Crystal; Symmetry; Case; Theory; Remark; Result; measured
HfZrCSe; R3m, rhombohedral; -1.2% (0001) biaxial strain; PBEsol; doubtful: the smearing may have much effect on the result; total DOS at the Fermi energy 0.299 states/eV per atom; -
W3Mo2N5; Cm, monoclinic; (100) biaxial strain, ε∥ = +1%, ε⊥ = 0; r2SCAN; -; calculated Eg 0.00 eV; -
C15 yttrium dialuminide; -; (001) biaxial strain, ε∥ = +1%, ε⊥ = 0; PBEsol; -; density of states within about 0.2 eV of the Fermi energy 0.600 states/eV per atom; -
scandium tantalate (ScTaO4); I-4m2, tetragonal; lattice parameters set to YTaO4 values; HSE06; -; calculated minimum vertical band gap 4.229 eV; -
HfWTi2O8; Cmmm, orthorhombic; ε_[100] = -2%, uniaxial; r2SCAN; -; "cell parameter a 6.475 Å; b lattice parameter 6.659 Å; lattice parameter c 6.148 Å; ρ 7.342 g/cm3; ⟨dNN⟩ 1.970 Å; shortest center-to-vertex distance in the O coordination polyhedron 1.953 Å"; -
ReMoO6; P4mm, tetragonal; ε_[100] = +2%, uniaxial; LDA; -; calculated Eg 0.00 eV; -
Hf7V; P-6m2, hexagonal; +2% (0001) biaxial strain; LDA; doubtful: the average over energy may be far from the value at the Fermi level itself, and can even change the other way; density of states within about 0.2 eV of the Fermi energy 1.198 states/eV per atom; -
Al2PAs; R-3m, rhombohedral; -; MACE-MPA-0 (machine-learned potential); without LO-TO splitting; highest phonon wavenumber at q = 0 (without LO–TO splitting) 286 1/cm; -
InAl2As3; P3m1, trigonal; -; PBEsol0; -; calculated Eg 2.19 eV; -
Mo4GaSe8; F-43m, cubic; +0.8% (001) biaxial strain; LDA; doubtful; density of states within about 0.4 eV of the Fermi energy 0.389 states/eV per atom; -
CsFeMo2O8; P-3m1; -; PBE+U; -; largest atomic spin magnetic moment 4.350 μB; -
Ir3Cu5; Cmm2, orthorhombic; -; r2SCAN+rVV10; -; density of states within about 0.2 eV of the Fermi energy 0.661 states/eV per atom; -
ZnPt; P2_13, cubic; -; TPSS; -; calculated Eg 0.00 eV; -
LuAgTe2; I4/mcm, tetragonal; -; vdW-DF-C09; doubtful: it includes the strain energy of another functional's geometry; formation enthalpy -0.55 eV per atom; -
Mg4ZrTiO8; C2/m, monoclinic; -; rigid-ion Morse (force field); -; volume per atom 11.5 Å3/atom; -
HfTi5N6; P-6m2; -; PBEsol; -; density of states within about 0.4 eV of the Fermi energy 0.352 states/eV per atom; -
Re3V3Pt2; P-6m2, hexagonal; lattice parameters set to Re3Mn3Pt2 values; PBE; -; density of states within about 0.2 eV of the Fermi energy 1.094 states/eV per atom; -
TaMoN; P4/nmm, tetragonal; ε_[100] = +1.6%, uniaxial; PBE; -; "lattice parameter c 7.808 Å; ρ 12.78 g/cm3; ⟨dNN⟩ 2.192 Å; shortest center-to-vertex distance in the N coordination polyhedron 2.177 Å; longest N bond length in the first coordination shell 2.262 Å; average transverse strain -0.440 %"; unstrained TaMoN (P4/nmm): a = 3.081, c = 7.8 Å (diffraction)
WTe2; R3m; -; GW (G0W0@PBE); -; calculated minimum vertical band gap 1.367 eV; -
CdZnNb2S7; C2, monoclinic; -0.75% (001) biaxial strain; PBEsol; -; "hole conductivity effective mass (directional harmonic mean) 0.474 m0; strain energy 0.549 meV atom⁻¹; average in-plane stress (σxx + σyy)/2 (tensile > 0) -0.349 GPa"; -
CdZnSe2; P3m1, trigonal; -; B3PW91; -; calculated minimum vertical band gap 1.912 eV; CdZnSe2 (alloy, F-43m): band gap = 2.1 eV (experimental value quoted from Adachi's 2009 compilation)
yttrium hexaboride (YB6); Pm-3m, cubic; -; r2SCAN; -; "total DOS at the Fermi energy 0.115 states/eV per atom; arithmetic mean of the Voigt and Reuss shear moduli 88.54 GPa; Young's modulus (Voigt–Reuss–Hill average) 228.1 GPa; C11 480.7 GPa; C12 28.68 GPa; C44 41.58 GPa"; Young's modulus = 383 GPa
Ge3Si3N8; P-6, hexagonal; -; HSE06@PBE; -; calculated minimum vertical band gap 4.747 eV; -
CaCdPb; P-62m, hexagonal; ε_[1-100] = +2%, uniaxial; MACE-MPA-0 (machine-learned potential); -; "strain energy 1.138 meV atom⁻¹; uniaxial stress (+ tensile, − compressive) 0.637 GPa"; -
ZrMoSi4; P2, monoclinic; -; PBEsol; -; density of states within about 0.4 eV of the Fermi energy 0.316 states/eV per atom; -
SnZrO3; Pm-3m, cubic; at 5 GPa; r2SCAN; without LO-TO splitting; highest phonon wavenumber at q = 0 (without LO–TO splitting) 600 1/cm; -
AlNi; R-3m, rhombohedral; -; PBE; -; density of states within about 0.2 eV of the Fermi energy 0.406 states/eV per atom; -
KNa2AgO2; I4mm; -; r2SCAN; -; volume per atom 18.2 Å3/atom; -
Mg2LaPd9; R-3m, rhombohedral; -; PET-OMat-S (machine-learned potential); without LO-TO splitting; highest phonon wavenumber at q = 0 (without LO–TO splitting) 286 1/cm; -
NaYAsBr; R3m; +2% biaxial strain in the (0001) plane; LDA; -; "cell parameter a 4.206 Å; lattice parameter c 20.26 Å; ρ 4.281 g/cm3; ⟨dNN⟩ 2.863 Å; shortest center-to-vertex distance in the Y coordination polyhedron 2.742 Å; longest Y bond length in the first coordination shell 3.064 Å"; -
mercurous bromide (HgBr); I4/mmm, tetragonal; -; r2SCAN+D3(BJ); -; "cell parameter a 4.643 Å; lattice parameter c 11.29 Å; ρ 7.652 g/cm3; ⟨dNN⟩ 2.588 Å"; a = 4.65, c = 11.1 Å (tetragonal, single crystal), density = 7.51 g/cm³
PbCdH4; P4/mmm, tetragonal; -; PBE; -; density of states within about 0.2 eV of the Fermi energy 0.110 states/eV per atom; -